Calculated properties

r²SCAN+rVV10 run on trigonal Si2Te3 (silicon sesquitelluride) (space group P-31m), under +0.75% shear between [1-100] and [11-20] finished: density of states within about 0.2 eV of the Fermi energy = 0.352 states/eV per atom, E(ε) − E(0) = 0.138 meV/atom, shearing stress = 0.204 GPa
rev-vdW-DF2 run on rhombohedral Bi2SSe2 (space group R3m) finished: elastic tensor component C33 = 38.69 GPa, elastic tensor component C44 = 23.39 GPa, Voigt-Reuss-Hill Poisson ratio ν_VRH = 0.244
r2SCAN run on TiNbCd8 (space group P4/m) (remark: doubtful) finished: mean atomic volume = 20.7 Å^3/atom
PBEsol run on tetragonal MnNbRh2 (space group P4/mmm) finished: mean atomic volume = 14.3 Å^3/atom
r2SCAN run on hexagonal WGe2 (tungsten digermanide) (space group P6222) finished: density = 12.09 g/cm3, average distance from each atom to its closest neighbor = 2.649 Å, cell length a = 4.809 Å, unit-cell parameter c = 6.772 Å, W-site bond length averaged over the 10 nearest neighbours = 2.726 Å [experiment: WGe2 (MoSi2 type, I4/mmm): density = 12.1 g/cm³ (X-ray density, Ge-rich limit of homogeneity range, X-ray powder diffraction)]
PBE0@PBE run on orthorhombic BaSrZr2O6 (space group Imm2), -1% uniaxial strain parallel to [100] finished: theoretical bandgap = 6.08 eV
r2SCAN run on monoclinic AgCu3Se2 (space group C2/m) finished: mean atomic volume = 17.5 Å^3/atom
HSE06 run on tetragonal BaF2 (barium difluoride) (space group P4/nmm) finished: mean atomic volume = 18.4 Å^3/atom [experiment: BaF2 (Fm-3m): volume = 19.86 Å³/atom (diffraction)]
SCAN+rVV10 run on NbS2 (space group R-3m), +2.4% biaxial strain in the (0001) plane finished: density of states within about 0.2 eV of the Fermi energy = 0.679 states/eV per atom, Fermi-surface average of vF = 4.184 10⁵ m/s
r2SCAN run on tetragonal CoPtNi3Al3 (space group P4mm) finished: density of states within about 0.2 eV of the Fermi energy = 0.579 states/eV per atom, polycrystalline shear modulus in the Voigt-Reuss-Hill approximation = 75.14 GPa, E_Hill = 200.2 GPa, elastic tensor component C11 = 252.4 GPa, elastic tensor component C12 = 157.9 GPa, elastic tensor component C13 = 186.2 GPa
MS0 run on Nb2Rh2TlSb (space group I-42d) finished: hole effective mass (harmonic mean over directions) = 0.317 m₀
AM05 run on C15 LuNi2 finished: density of states within about 0.2 eV of the Fermi energy = 0.618 states/eV per atom